Computed values

Ti3Mo3C2N4 in P3m1, O substituting for N (site 1 of 4), 8.33% O
functional: DFT-PBEsol
electronic DOS in a window of about ±0.4 eV centered on the Fermi energy: 0.448 states/eV per atom

Ge4Te3Se in R3m, #160
functional: GW (G₀W₀@PBE)
remark: doubtful: the gap is so narrow that the bands may be crossed or inverted
calculated band gap: 0.11 eV

Zn2TeSe in P-4m2, #115, As_{Se} defect, 1 in 8
functional: DFT (r2SCAN)
remark: doubtful
substitutional energy: 1.83 eV

MnSb in P63/mmc, #194
functional: DFT (r2SCAN)
net magnetic moment μ: 1.68 μB per atom
experimental value: saturation moment per atom 1.75 μB (0 K)

Pb2HfTiO6 in I4mm, #107, neutral H_{i} defect, 30-atom cell
functional: DFT (r2SCAN)
remark: doubtful
net magnetic moment of the simulation cell (spin only): 0.122 Bohr magnetons
largest local magnetic moment (spin contribution): 0.275 Bohr magnetons

cubic perovskite NaZnF3
functional: DFT-PBEsol
remark: doubtful
direction-averaged hole mass m_h (harmonic mean): 1.202 m0

antifluorite Li2Se (110) surface in Fm-3m, #225, 17.0 Å film
functional: DFT-PBE
VBM depth below vacuum: 5.27 eV

Ga2AlPAs2 in P3m1, #156
functional: DFT-PBEsol
calculated maximum bandgap in the neighbourhood of the Fermi energy: 1.016 eV
calculated electronic gap between occupied and empty levels: 1.016 eV

Y3In2N5 in Immm, #71
functional: DFT-PBE
ρ_calc: 6.701 g/cm^3
⟨d_NN⟩: 2.380 angstrom
lattice parameter along the a axis: 3.428 angstrom
lattice parameter b: 4.884 angstrom
length of lattice vector c: 16.77 angstrom
mean separation ⟨d⟩ between yttrium and its 6 closest neighbors: 2.425 angstrom

cubic perovskite KMgF3
functional: GW (G₀W₀@PBE)
calculated band gap: 11.28 eV

tetragonal GeO2 (100) surface, 13.3 Å film
functional: DFT (LDA)
conduction band minimum below the vacuum level: 6.70 eV

rock-salt TaC in Fm-3m, (110) surface, 11.0 Å film
functional: DFT (LDA)
electronic DOS in a window of about ±0.2 eV centered on the Fermi energy: 0.361 states/eV per atom

GaAl4Sb5 in R3m, #160
functional: PBE+D3(BJ)
remark: doubtful: it includes the strain energy of another functional's geometry
formation energy per atom: -0.08 eV per atom

rutile (TiO2)
functional: DFT-PBE
lattice parameter along the a axis: 4.647 angstrom
length of lattice vector c: 2.968 angstrom
ρ_calc: 4.139 g/cm^3
⟨d_NN⟩: 1.960 angstrom
minimum interatomic distance: 1.960 angstrom
experimental value: a = 4.594, c = 2.959 Å (rutile), density 4260 kg/m³ (rutile, 298 K)

Sb2Se3 in Pnma, #62, two-dimensional structure, 1 layer
functional: DFT (LDA)
VBM depth below vacuum: 5.31 eV
experimental value: Sb2Se3 (orthorhombic, Pbnm setting, Pnma): ionisation energy 5.13 eV ((100) face, XPS valence band edge and secondary electron cut-off)

Ag2Nb2N3F3 in C2, Co substituting for Ag (next to 3 F and 2 N), 12.5% Co
functional: DFT-PBEsol
lattice parameter along the a axis: 9.678 angstrom
lattice parameter b: 5.498 angstrom
length of lattice vector c: 5.860 angstrom
average bond length at the dopant site (5 nearest neighbors): 2.179 angstrom
relative variation of the volume per atom: -0.964 %

ZrCuSiP (100) surface in P4/nmm, #129, 5.3 Å film
functional: DFT-PBEsol
⟨d_NN⟩: 2.434 angstrom
distance between the top and bottom atomic planes of the slab: 3.636 angstrom
minimum interatomic distance: 2.286 angstrom

TaWSe2Te2 in P3m1, #156, I_{Te} defect (next to 3 W), 25% I
functional: rev-vdW-DF2
electronic DOS in a window of about ±0.4 eV centered on the Fermi energy: 0.637 states/eV per atom

WMoS4 in Cm, #8, two-dimensional structure, 1 layer
functional: PET-OMAD-S (machine-learned potential)
remark: doubtful: it includes the strain energy of another functional's geometry
formation energy per atom: -0.93 eV per atom

ScAl5N6 in C2/m, #12
functional: HSEsol
calculated maximum bandgap in the neighbourhood of the Fermi energy: 3.883 eV
calculated electronic gap between occupied and empty levels: 3.883 eV

W2Ag in Fmmm, (010) surface, 11.1 Å film
functional: MACE-MPA-0 (machine-learned potential)
surface energy σ: 1.79 J/m^2

AgCl, (001) surface slab, about 11 Å thick
functional: DFT-PBEsol
VBM depth below vacuum: 5.44 eV

HfPtSSe3 in Cm, #8, two-dimensional structure, 4 layers
functional: DFT (r2SCAN)
remark: doubtful
conduction band minimum below the vacuum level: 4.89 eV

Ba4Pt2LiAuAs4 in Imm2
functional: DFT-PBEsol
mean separation ⟨d⟩ between lithium and its 3 closest neighbors: 2.494 angstrom

SnGe3 (11-20) surface in P3m1, #156, 6.2 Å film, hydrogen-capped
functional: DFT-PBEsol
slab thickness between the outermost non-H nuclei: 4.265 angstrom
d_min (non-H atoms only): 2.445 angstrom

InPN2 in P3m1, #156, two-dimensional structure, 2 layers
functional: DFT (LDA)
remark: doubtful
work function Φ: 4.49 eV

Li3CoN2 in C2/c, #15, neutral V_{Li} defect (next to 1 Co, 5 Li and 4 N), 24-atom cell, from the pure elements
functional: DFT-PBE
formation energy E_f: 0.73 eV

BaCaSb4 in Pm, #6, Cd_{Sb} defect (site 4 of 4), 1 in 16
functional: DFT-PBE
electronic DOS in a window of about ±0.4 eV centered on the Fermi energy: 0.315 states/eV per atom

Ca4Li5Al3 in P2/m, #10
functional: DFT (LDA)
remark: doubtful: it includes the strain energy of another functional's geometry
excess enthalpy over a mechanical mixture of Fd-3m CaAl2 and Fd-3m CaLi2: -18.87 meV/atom

Cd3F2Cl4 in I4/mmm, #139
functional: optB88-vdW
m_e*: 0.33 m0

AuInSeTe (11-20) surface in R3m, #160, 9.1 Å film
functional: PET-OMat-S (machine-learned potential)
surface energy σ: 0.08 J/m^2

LaPd2Sb2 (100) surface in P4/nmm, #129, 4.6 Å film
functional: DFT (r2SCAN)
work function Φ: 4.33 eV